Ir2AuZn3 (P4/mmm) was studied in PBEsol, where its density of states within about 0.2 eV of the Fermi level equals 0.297 states/eV per atom.

The (101) surface of Zr4CuAs (P4/mcc) (8.3 Å film) was studied in HSE06, where its calculated band gap equals 0.0 eV.

Ca4IrO6 (R-3c) was studied in r2SCAN, where its lattice constant a equals 9.322 Å and its lattice constant c equals 11.14 Å. Measurements on it find a = 9.303, c = 11.086 Å (rhombohedral K4CdCl6-type, single crystal, hexagonal setting, single-crystal X-ray diffraction).

a TaV5C6(010) slab (C2/m) (film 8.9 angstroms in thickness) was studied in HSEsol, where its calculated band gap equals 0.0 eV.

Cu2Sb2S5 (C2/m) was studied in r²SCAN+D3(BJ), where its lattice constant a equals 16.74 Å, its lattice constant b equals 3.808 Å, its lattice constant c equals 6.140 Å, its density equals 4.557 g/cm³, its mean distance to the nearest neighbour equals 2.294 Å and its β of the conventional cell equals 98.63 °.

Within r²SCAN+SOC, a K3F2Br(100) slab (Immm) (film 8.5 angstroms in thickness) is found to have an electron affinity of 0.9 eV.

a CdSnS2(11-20) slab (P63mc) (film 10.2 angstroms in thickness) was studied in HSE06, where its mean distance to the nearest neighbour equals 2.521 Å, its distance between the film's outermost nuclei equals 8.579 Å and its shortest distance between two atoms equals 2.470 Å.

The point defect Al(Zn) (next to 12 Zn) in TaZn7 (Fm-3m) (1-in-28 replacement) was studied in HSE06, where its substitution energy equals 0.1 eV.

Within LDA, Ca2MgZn4Ge3 (P-4m2) is found to have a density of states within about 0.4 eV of the Fermi level of 0.212 states/eV per atom.

The point defect Ga(Ge) in spinel GeCu2O4 (I41/amd) (1-in-4 replacement) was studied in PBEsol (remark: doubtful: it relaxed to a cell whose proportions differ from the given one's by over 8%), where its substitution energy equals 0.3 eV.

Mg4CuZn (I422) was studied in r2SCAN (remark: doubtful), where its density of states within about 0.2 eV of the Fermi level equals 0.294 states/eV per atom.

A (100) film of Y2AuSi2 (about 10 Å thick (on the ordered crystal's own axes)) was studied in MS0, where its density of states within about 0.2 eV of the Fermi level equals 0.440 states/eV per atom.

Within vdW-DF2, the point defect Ga(C) in K2PtC6N6 (P-31m) (1-in-18 replacement) is found to have a net spin moment of the cell of 1 μB and a largest spin moment on one atom of 0.564 μB.

ErNi3Si2 (P6/mmm) was studied in PET-OMat-S (machine-learned potential), where its volume equals 14 Å³ per atom.

Within PBEsol, the point defect Te(As) (site 1 of 3) in Ga5PAs3Sb (R3m) (1-in-12 replacement) (remark: doubtful) is found to have a substitution energy of 0.7 eV.

Within PBEsol, a LaCoO3(100) slab (Pnma) (film 10.6 angstroms in thickness) (remark: doubtful) is found to have a work function of 4.9 eV.